DFT results

According to mBJ, Ga2AlAs2Sb in Imm2 has a calculated E$_{g}$ (direct) of 1.264 eV.
According to GW (G₀W₀@PBE), rhombohedral ZnSiO$_{3}$ in R32, No. 155 has a calculated E$_{g}$ (direct) of 5.988 eV.
At the HSE06@PBE level, trigonal HfSi$_{3}$C$_{4}$ in P3m1, No. 156 (at 10 GPa) shows a calculated E$_{g}$ (direct) of 2.102 eV.
According to HSE06@PBE, orthorhombic CdZn$_{2}$O$_{3}$ in Imm2, No. 44 (-1.5% biaxial strain in the (001) plane) has a calculated E$_{g}$ (direct) of 1.724 eV.
According to PBE0, monoclinic ordered MgGe$_{0.5}$Si$_{0.5}$N$_{2}$ in Pc, No. 7 (+0.75% uniaxial strain along [100]) has a calculated E$_{g}$ (direct) of 6.000 eV.
According to WC, rhombohedral CdInAlO$_{4}$ in R3m, No. 160 has a calculated E$_{g}$ (direct) of 0.947 eV.
At the GW (G₀W₀@PBE) level, monoclinic ordered Hf$_{0.5}$Zr$_{0.5}$SSe in Cm, No. 8 (+0.75% uniaxial strain along [001]) shows a calculated E$_{g}$ (direct) of 1.206 eV.
According to HSE06@PBE, rhombohedral B$_{6}$P in R$\bar{3}$m, No. 166 has a calculated E$_{g}$ (direct) of 3.475 eV.
According to GW (G₀W₀@PBE), zinc-blende GaAs in F$\bar{4}$3m, No. 216 has a calculated E$_{g}$ (direct) of 0.986 eV. Experimentally, GaAs (F-43m) has a band gap of 1.43 eV (bulk).
At the HSE06 hybrid DFT level, orthorhombic PbSnO$_{3}$ in Amm2, No. 38 shows a calculated E$_{g}$ (direct) of 3.608 eV. As measured, PbSnO3 (Fd-3m) has a band gap of 2.8 eV (powder, UV-vis diffuse reflectance).
At the DFT (PBEsol) level, orthorhombic perovskite RbNbO$_{3}$ (-1.2% uniaxial strain along [001]) shows a calculated E$_{g}$ (direct) of 2.822 eV.
At the r2SCAN+rVV10 level, monoclinic BaSnS$_{2}$ in P2$_{1}$/c, No. 14 (-1% uniaxial strain along [010]) shows a calculated E$_{g}$ (direct) of 2.244 eV. Measurements on unstrained BaSnS2 (monoclinic, P21/c) find a band gap of 2.4 eV.